DFT (r2SCAN) predicts that YScIn2N4 (C2/m) ((001)-plane biaxial strain: -2.4%) has a volume of 12.5 Å³/atom. r2SCAN+D3(BJ) predicts that Ag3InAl2Se6 (I-4) has a volume of 25.3 Å³/atom. PET-OMat-S (machine-learned potential) predicts that CuZr2Sb3 (P-4m2) has a volume of 22.2 Å³/atom. In experiments on it, the volume is 22.51 Å³/atom (diffraction). DFT (PBEsol) gives gamma-TaNO ((001)-plane biaxial strain: -1.6%) a volume of 13.1 Å³/atom. In the lab, unstrained TaNO (C2/m) shows a volume of 13.51 Å³/atom (diffraction). MS2 predicts that InSnBi (F-43m) has a volume of 32.3 Å³/atom. HSEsol+SOC predicts that CaScB4 (P6/mmm) has a volume of 10.8 Å³/atom. LAK gives B2NP (P-4m2) (at p = 6 GPa) a volume of 8.5 Å³/atom. DFT (r2SCAN) predicts that Cd2HfO4 (C2/m) (+1.5% biaxial strain in the (001) plane) has a volume of 13.8 Å³/atom. PET-OMat-S (machine-learned potential) predicts that calcium pyrovanadate (P-1) (uniaxial strain ∥ [010]: +3%) has a volume of 14.1 Å³/atom. DFT (r2SCAN) gives Zr3O (P6322) a volume of 18.0 Å³/atom. Experimentally, Zr3O (R-3c) has a volume of 17.83 Å³/atom (diffraction). PET-OMAD-S (machine-learned potential) gives CoNi2Al3 (P4/mmm) a volume of 11.6 Å³/atom. hybrid DFT (HSE06) predicts that Na2MnSnI6 (R3) has a volume of 37.8 Å³/atom. PET-OMat-S (machine-learned potential) predicts that CdZn3Se3Te (P3m1) has a volume of 26.6 Å³/atom. hybrid DFT (HSE06) predicts that hexagonal perovskite Ba5Ta4O15 (uniaxial strain ∥ [1-100]: -1.6%) has a volume of 14.2 Å³/atom. Experiment gives unstrained Ba5Ta4O15 (P-3m1) a volume of 14.23 Å³/atom (diffraction). hybrid DFT (HSE06) gives MgCd2Zn3S6 (P3m1) a volume of 22.1 Å³/atom. DFT-LDA gives NaRhSe2 (R-3m) a volume of 19.4 Å³/atom. PET-OMat-S (machine-learned potential) gives CsCl-type PtAl a volume of 14.8 Å³/atom. DFT-LDA gives hafnium tetrachloride (I-42m) a volume of 27.3 Å³/atom. When HfCl4 (P2/c) is measured, the volume is 27.35 Å³/atom (diffraction). DFT (PBEsol) gives BaSrAg2As2 (P-3m1) (remark: doubtful: it relaxed to a cell whose proportions differ from the given one's by over 8%) a volume of 25.3 Å³/atom. SevenNet-l3i5 (machine-learned potential) predicts that ZrTaC (R3m) has a volume of 15.7 Å³/atom. SCAN+rVV10 gives Ga2O3 (P63/mmc) a volume of 10.2 Å³/atom. In experiments on Ga2O3 (C2/m), the volume is 10.44 Å³/atom (273 K, diffraction). DFT (PBEsol) predicts that TlPbI3 (I4/mcm) has a volume of 43.9 Å³/atom. Measurements on TlPbI3 (Cmcm) find a volume of 40.81 Å³/atom (diffraction). DFT-LDA gives HfZrMoIr (F-43m) a volume of 16.9 Å³/atom. hybrid DFT (HSE06) predicts that RbCdCl2Br (P4/mmm) has a volume of 30.4 Å³/atom. DFT (r2SCAN) gives ScZnAlO4 (R3m) (uniaxial strain ∥ [0001]: +1.2%) a volume of 10.9 Å³/atom. r2SCAN+rVV10 predicts that YAgAs (P63/mmc) has a volume of 20.8 Å³/atom. BEEF-vdW predicts that MgFePt2 (P4/mmm) has a volume of 15.2 Å³/atom. AM05 predicts that Ba3Mg2 (P-3m1) has a volume of 47.2 Å³/atom. MACE-MPA-0 (machine-learned potential) predicts that ordered La5Mg0.5Cd0.5 (I4/mmm) has a volume of 34.6 Å³/atom. OFR2 gives NbWO4 (Cmmm) a volume of 11.4 Å³/atom. hybrid DFT (HSE06) gives TaNb2Bi3 (I41md) a volume of 22.5 Å³/atom. hybrid DFT (HSE06) predicts that FeCuN (P4/nmm) has a volume of 10.9 Å³/atom.